Calculated properties

DFT (r2SCAN) predicts that CuTlGe2P4 (I-4, no. 82) has a formation enthalpy of -0.07 eV atom⁻¹.
DFT (r2SCAN) predicts that Aurivillius-phase SrBi2Ta2O9 (Cmc2_1, no. 36) has a formation enthalpy of -2.60 eV atom⁻¹.
DFT (r2SCAN) gives BeZn2AsP (R3m, no. 160) a formation enthalpy of -0.18 eV atom⁻¹.
hybrid DFT (HSE06) gives Sr2La2P3H (R-3m, no. 166) a formation enthalpy of -1.33 eV atom⁻¹.
DFT (r2SCAN) gives Y2BeO4 (Pnma, no. 62) a formation enthalpy of -3.59 eV atom⁻¹.
DFT (r2SCAN) predicts that Hf3ZrN4 (Pm-3m) has a formation enthalpy of -1.89 eV atom⁻¹.
optB86b-vdW predicts that Hg3In2Se6 (C2, no. 5) has a formation enthalpy of -0.30 eV atom⁻¹.
hybrid DFT (HSE06) predicts that SrSnO3 (R-3) has a formation enthalpy of -2.23 eV atom⁻¹.
DFT (r2SCAN) gives Ba8CaTe3O18 (P-3) a formation enthalpy of -2.51 eV atom⁻¹.
r²SCAN+rVV10 predicts that NIBr (C2/m, no. 12) has a formation enthalpy of -0.03 eV atom⁻¹.
r²SCAN+rVV10 predicts that Zn2GaPS2 (Imm2, no. 44) has a formation enthalpy of -0.78 eV atom⁻¹.
DFT (r2SCAN) predicts that ScMgZr (P4mm, no. 99) has a formation enthalpy of 0.00 eV atom⁻¹.
r²SCAN+rVV10 gives CaPbF4 (I4_1/amd, no. 141) a formation enthalpy of -3.42 eV atom⁻¹.
DFT (r2SCAN) predicts that ScTiReC3 (P-6m2, no. 187) has a formation enthalpy of -0.55 eV atom⁻¹.
r²SCAN+rVV10 gives BaUO4 (R-3m) a formation enthalpy of -3.42 eV atom⁻¹. Experimentally, BaUO4 (Pbcm) has a formation enthalpy of -1988 kJ/mol, or -3.434 eV/atom.
DFT (r2SCAN) predicts that ScSiH (Cmcm, no. 63) has a formation enthalpy of -0.64 eV atom⁻¹.
DFT (r2SCAN) gives Sr2ZnP2 (Pmmn, no. 59) a formation enthalpy of -1.12 eV atom⁻¹.
DFT (r2SCAN) gives Ba2HgGe2 (Cmmm, no. 65) a formation enthalpy of -0.61 eV atom⁻¹.
optB86b-vdW predicts that Ca4Bi2Te3Br2 (R-3m, no. 166) has a formation enthalpy of -1.48 eV atom⁻¹.
DFT (r2SCAN) gives RbMgSF (P3m1) a formation enthalpy of -2.34 eV atom⁻¹.
DFT (r2SCAN) predicts that ZnGa3TiN5 (C222_1, no. 20) has a formation enthalpy of -0.78 eV atom⁻¹.
hybrid DFT (HSE06) predicts that O3-NaScO2 has a formation enthalpy of -2.97 eV atom⁻¹.
DFT (r2SCAN) predicts that B19 MoIr (Pmma, no. 51) has a formation enthalpy of -0.34 eV atom⁻¹.
vdW-DF3-opt2 predicts that monoclinic ThC2 has a formation enthalpy of -0.33 eV atom⁻¹. As measured, it has a formation enthalpy of -117.2 kJ/mol (monoclinic, 298 K).
r²SCAN+rVV10 gives CaSnI4 (P2_1/m, no. 11) a formation enthalpy of -1.19 eV atom⁻¹.
DFT (r2SCAN) gives GdIrSnH2 (P63/mmc) a formation enthalpy of -0.63 eV atom⁻¹.
vdW-DF-cx predicts that Pb2TaS2 (R-3m, no. 166) has a formation enthalpy of -0.69 eV atom⁻¹.
optB86b-vdW predicts that TaWN (P4/nmm, no. 129) has a formation enthalpy of -0.85 eV atom⁻¹.
DFT (r2SCAN) predicts that Ra2IrH4 (I4/mmm, no. 139) has a formation enthalpy of -0.57 eV atom⁻¹.
DFT (r2SCAN) predicts that BaHfSeS2 (Pnma, no. 62) has a formation enthalpy of -2.06 eV atom⁻¹.
DFT (PBEsol) gives SrPoF6 (R-3, no. 148) a formation enthalpy of -2.80 eV atom⁻¹.
DFT (r2SCAN) gives α-Fe2O3 (R-3c, no. 167) a formation enthalpy of -1.69 eV atom⁻¹. As measured, it has a formation enthalpy of -196.5 kcal/mol (hematite, 298 K).